* Al3Li5Mo2O10 (C2/m): r2SCAN+U atomic volume 9.0 Å³ per atom
* Co3Ni2Rh (C2/m): r2SCAN+rVV10 mass density 9.81 g/cm3, E_hull (compound itself excluded from the hull) 30 meV atom⁻¹, crystal binding energy relative to isolated atoms 5.09 eV atom⁻¹, N(E_F) 0.97 per eV per atom
* alpha-MgCl2 (R-3m): vdW-DF-cx atomic volume 22.8 Å³ per atom [observed: volume 21.88 Å³/atom (diffraction)]
* orthorhombic perovskite BaO3Ti: r2SCANh theoretical minimum direct band gap 3.98 eV, mass density 5.99 g/cm3, E_hull (compound itself excluded from the hull) -40 meV atom⁻¹ [observed: BaO3Ti (P4mm): density 6.01 g/cm³ (ceramic, sintered, made by direct writing, near full density); BaO3Ti (tetragonal, P4mm): smallest direct gap 3.13 eV (single crystal, 298 K, from k^2 extrapolation, optical absorption edge)]
* Ca3Pu2Pb3 (P63/mcm): r2SCAN+rVV10 magnetic moment per atom 1.32 μB per atom
* SeTe2Th (P2_1/m): r²SCAN magnetic moment per atom 0.00 μB per atom
* Bi2Cs2LaLi (P4_2/nmc): r²SCAN mass density 5.25 g/cm3, E_hull (compound itself excluded from the hull) 2 meV atom⁻¹, crystal binding energy relative to isolated atoms 2.72 eV atom⁻¹
* K2Se9Ta3 (Amm2): r²SCAN atomic volume 29.6 Å³ per atom